Compound; Space group; System; Theory; Result; measured
hafnium zirconium nitride (HfZrN2); P63/mmc, no. 194; -; r²SCAN; cell volume per atom 11.9 A^3/atom; -
Ga12Sn5SiO30(101) slab; Amm2, no. 38; -; r²SCAN; specific surface energy 1.03 J/m^2; -
cesium copper vanadium telluride (Cs2CuVTe4); Fddd, no. 70; -; r2SCAN+rVV10; cell volume per atom 37.2 A^3/atom; -
Ti-Tc-Fe compound Ti2TcFe; P4/mmm, no. 123; (201) facet; r²SCAN; specific surface energy 2.70 J/m^2; -
Ba2Sr2Ni8V7MoO32; P1, no. 1; -; r2SCAN+U; "density ρ 4.94 g/cm³; energy relative to competing phases 72 meV/atom"; -
barium bismuth telluride (Ba9Bi2Te6); P21/c, no. 14; (10-1) facet; r2SCAN+rVV10; specific surface energy 0.43 J/m^2; -
Rb3Ag2H4I4F5; P-42m; (100) surface; r²SCAN; specific surface energy 0.16 J/m^2; -
rubidium niobium oxide (RbNb5O13); Pbcm, no. 57; -; r²SCAN; magnetic moment per atom 0.00 μ_B/atom; -
MnAl2O4 spinel; Fd-3m; -; r2SCAN+U+rVV10; E_f -3.02 eV atom⁻¹; formation enthalpy = -2100 kJ/mol (298 K, thermochemical tables)
GePH; R3m, no. 160; -; HSE06+D3; calculated E_g 1.84 eV; -
tantalum vanadium oxide (TaVO5); P21/c, no. 14; -; r2SCAN+U+rVV10; "density ρ 4.67 g/cm³; energy relative to competing phases -12 meV/atom"; -
CsY2AsS2; P-3m1, no. 164; -; r²SCAN; magnetic moment per atom 0.00 μ_B/atom; -